First-principles data

crystal  space group  case  measured  theory  remark  result
Li3Al2  R-3m  (0001) surface, 18.8 Å film  -  PBE+D3(BJ)  -  DOS within ~0.2 eV of E_F 0.387 states/eV per atom
(11-20) AlGaO3 surface  #161  thickness t = 9.7 Å  -  DFT (PBE)  doubtful: it includes the strain energy of another functional's geometry  E_surf 1.75 J/m^2
(001) Na3AsS4 surface  #217  thickness t = 10.5 Å  -  DFT (LDA)  -  CBM depth below vacuum 4.36 eV
1T-NbS2  P-3m1  sheet, 3 layers  -  DFT (r2SCAN)  -  DOS within ~0.2 eV of E_F 0.554 states/eV per atom
SrIn2  -  (10-10)-cut slab, thickness ~9 Å, Bi replacing the outermost In atoms  -  DFT (PBEsol)  -  mean nearest-neighbor separation 3.119 Å; thickness between the outermost atoms 7.242 Å; nearest-neighbor distance between a substituted site and the rest of the film 2.977 Å
(001) GeSi3 surface  #12  film thickness: 20.0 Å, termination: H  -  DFT (PBE)  -  CBM depth below vacuum 3.82 eV
Cu2GaAlO4  P-3m1  Si substituting for Ga, 1 in 4  undoped CuAl0.5Ga0.5O2 (alloy, R-3m): band gap = 2.84 eV (optical absorption)  revPBE  -  calculated widest band gap in the vicinity of the Fermi level 1.131 eV; calculated energy gap between occupied and unoccupied states 0.000 eV
luzonite-type AlGa3As4  -  -  -  MACE-MPA-0 (machine-learned potential)  -  heat of formation -0.39 eV/atom
Ga2SeS  #186  isolated sheet, 2-layer  -  HSE06@PBE  -  calculated lowest direct band-gap energy E_dir 2.527 eV
Na2SrCdSb2  #26  V_Sb[0] defect (next to 2 Cd, 6 Na and 1 Sr), 24-atom supercell, referenced to the pure elements  -  AM05  doubtful: it includes the strain energy of another functional's geometry  E_f 1.93 eV
(010) KEuAu2Al2 surface  #8  thickness t = 4.9 Å  -  DFT (PBE)  -  E_vac − E_F 2.35 eV
SnGeBi4Se8  Cm  -  -  r2SCAN+D3(BJ)  doubtful: it includes the strain energy of another functional's geometry  heat of formation -0.38 eV/atom